First-principles data

Task: estimate the GGA-PBEsol result for the (001) surface of YInN2 (space group I41/amd) (9.3 Å film).
Answer: theoretical band gap Eg 0.00 eV

Q: What does PBEsol0 give for B₂NP (space group P3m1)?
A: The theoretical band gap Eg is 1.82 eV.

Q: What does PBE0@PBE give for rorisite (CaFCl)?
A: The theoretical band gap Eg is 8.20 eV.

Task: estimate the PBE+D3 result for the (10-10) surface of 2H-SiC (space group P6₃mc) (10.7 Å thick hydrogen-passivated film).
Answer: theoretical band gap Eg 2.75 eV
In experiments on bulk SiC (2H, P63mc), the band gap is 3.2 eV.

Task: estimate the GW (G0W0@PBE) result for As4SeS5 (space group Cm).
Answer: theoretical band gap Eg 1.21 eV

Q: What does DFT-LDA give for a two-dimensional (2D) nanosheet of ScVAs₂Cl₂ (space group Pm) (2 monolayers)?
A: The theoretical band gap Eg is 0.00 eV.

Q: What does HSE06@PBE give for a two-dimensional (2D) nanosheet of rhombohedral MoS₂ (1 ML) (remark: doubtful: the step to a band edge, which was taken from another method's bands, may not hold here)?
A: The theoretical band gap Eg is 2.44 eV.

Q: What does HSE06@PBE give for the (110) surface of cubic K₂SiF₆ (space group Fm-3m) (5.8 Å thick)?
A: The theoretical band gap Eg is 8.80 eV.
Measurements on bulk K2SiF6 (Fm-3m) find an optical gap of 9.6 eV (powder, 7.3 K, exciton peak in synchrotron VUV luminescence excitation spectrum).

Q: What does DFT-LDA give for the (001) surface of ordered Mg₀.₅Zn₀.₅O (space group I4₁/amd) (4.3 Å thick)?
A: The theoretical band gap Eg is 1.52 eV.
In the lab, Mg0.5Zn0.5O (alloy) shows a band gap of 4.5 eV (film, metastable solid solution).

Task: estimate the LDA (VWN) result for Ta₆CN₂ (space group P312).
Answer: theoretical band gap Eg 0.00 eV

Task: estimate the HSE result for a two-dimensional (2D) nanosheet of GeAsSe (space group Pnna) (1 ML).
Answer: theoretical band gap Eg 2.78 eV

Q: What does GGA-PBE give for the (010) surface of ordered MoAs₀.₅P₀.₅ (space group Pmc2₁) (19.2 Å thick)?
A: The theoretical band gap Eg is 0.00 eV.

Q: What does RPBE+D3 give for GaSb (space group I-4m2)?
A: The theoretical band gap Eg is 0.00 eV.
In experiments on GaSb (zincblende, F-43m), the band gap is 0.75 eV (300 K, direct).

Task: estimate the HSE result for ThScAs2 (space group P4/mmm).
Answer: theoretical band gap Eg 0.00 eV

Q: What does HSE06@PBE give for Bi₂S₃ (space group R-3m)?
A: The theoretical band gap Eg is 1.27 eV.
In experiments on Bi2S3 (Pnma), the band gap is 1.3 eV (298 K).

Q: What does vdW-DF-C09 give for the (11-20) surface of ferroelectric LiTaO3 (space group R3c) (7.7 Å film)?
A: The theoretical band gap Eg is 3.04 eV.
Experiment gives bulk LiTaO3 (R3c) a band gap of 4.7 eV.

Task: estimate the HSE06@PBE result for ordered W₀.₅Mo₀.₅O₃ (space group Pmn2₁).
Answer: theoretical band gap Eg 2.84 eV

Task: estimate the PBE0@PBE result for a two-dimensional (2D) nanosheet of orthorhombic GeSe (1 ML).
Answer: theoretical band gap Eg 2.21 eV
Experiment gives GeSe (Pnma) a band gap of 1.26 eV (nanostructure, 4 layers, diffuse reflectance).

Q: What does HSE06@PBE give for Na₂PtC₂ (space group P-3m1)?
A: The theoretical band gap Eg is 0.98 eV.

Q: What does r2SCAN+rVV10 give for Cs₂MgAsI (space group Cc)?
A: The theoretical band gap Eg is 1.64 eV.

Task: estimate the HSEsol result for Ca₂ZnCoSi₄O₁₂ (space group C2).
Answer: theoretical band gap Eg 4.29 eV

Q: What does HSE give for ordered SnCd₀.₅Zn₀.₅O₂ (space group P4/mmm)?
A: The theoretical band gap Eg is 0.00 eV.

Q: What does GGA-PBEsol give for the (110) surface of cubic CrN (4.3 Å thick) (remark: not the ground state)?
A: The theoretical band gap Eg is 0.00 eV.

Task: estimate the optB88-vdW result for the (110) surface of Ti₄AgCu (space group P4/mmm) (8.2 Å thick).
Answer: theoretical band gap Eg 0.00 eV